- LaPt2Sn (#194): DFT-r2SCAN average volume per atom 22.2 Å³ per atom
- GdYH3 (#227): DFT-r2SCAN average volume per atom 14.3 Å³ per atom
- Li2FeAgAs2 (P-4m2): DFT-r2SCAN average volume per atom 17.4 Å³ per atom
- Na2CaTa2O7 (#139): r²SCAN+rVV10 average volume per atom 13.0 Å³ per atom
- OsSi2P4 (Cmc21): DFT-r2SCAN average volume per atom 16.4 Å³ per atom
- Mo3O3Cl11 (Cm): r²SCAN+U+rVV10 average volume per atom 24.6 Å³ per atom
- KCaNi4As4 (P4/mmm): r²SCAN+rVV10 average volume per atom 17.9 Å³ per atom
- Cs4BiSbCl12 (#166): r²SCAN+rVV10 average volume per atom 31.5 Å³ per atom
- HgCdS2 (#115): DFT-r2SCAN average volume per atom 25.8 Å³ per atom
- MnPdGa4 (#139): DFT-r2SCAN average volume per atom 17.0 Å³ per atom
- CaBeS2 (#122): r²SCANh average volume per atom 18.9 Å³ per atom
- LaAsOS2 (#14): DFT-PBE average volume per atom 23.3 Å³ per atom
- SbSF (#36): DFT-r2SCAN average volume per atom 21.8 Å³ per atom
- VO (Pmmn): r²SCANh average volume per atom 9.8 Å³ per atom [lab value: VO (Fm-3m): volume = 8.74 Å³/atom (diffraction)]
- Sr2BC2N2(CN) (#8): DFT-HSE06 average volume per atom 17.0 Å³ per atom
- Cs2LiFeO4 (#82): r²SCAN+rVV10 average volume per atom 17.4 Å³ per atom
- KCuTh(CN2)3 (#173): r²SCANh average volume per atom 16.3 Å³ per atom
- TlSe (Fm-3m): r²SCAN+rVV10 average volume per atom 26.6 Å³ per atom [lab value: TlSe (I4/mcm): volume = 28.02 Å³/atom (diffraction)]
- BaAg2 (#191): DFT-r2SCAN average volume per atom 29.8 Å³ per atom [lab value: BaAg2 (Imma): volume = 28.16 Å³/atom (diffraction)]
- TaWCN (#25): DFT-r2SCAN average volume per atom 10.6 Å³ per atom
- Hf9TiOs3Si (#194): DFT-r2SCAN average volume per atom 19.3 Å³ per atom
- LuPt2Sn (#194): DFT-r2SCAN average volume per atom 19.5 Å³ per atom
- MnWCl5 (#12): r²SCAN+U+rVV10 average volume per atom 23.8 Å³ per atom
- LiMgF3 (#161): PBE0 average volume per atom 10.0 Å³ per atom
- NaGdTiGeO6 (Pc): r²SCAN+U average volume per atom 10.7 Å³ per atom
- LiFeW3Cl12 (P2): r²SCAN+U+rVV10 average volume per atom 22.9 Å³ per atom
- CsLaZnTe3 (#63): DFT-r2SCAN average volume per atom 39.8 Å³ per atom [lab value: volume = 37.97 Å³/atom (153 K, diffraction)]
- Ta5NiSi2 (I4/mcm): DFT-r2SCAN average volume per atom 15.6 Å³ per atom
- KLaMg4P4 (#13): DFT-r2SCAN average volume per atom 23.2 Å³ per atom
- NaTl2InF6 (#225): DFT-r2SCAN average volume per atom 16.2 Å³ per atom
- VBO4 (#82), spin-unpolarized: r²SCAN+U average volume per atom 13.9 Å³ per atom
- K3Pd2F12 (#115): DFT-r2SCAN average volume per atom 16.4 Å³ per atom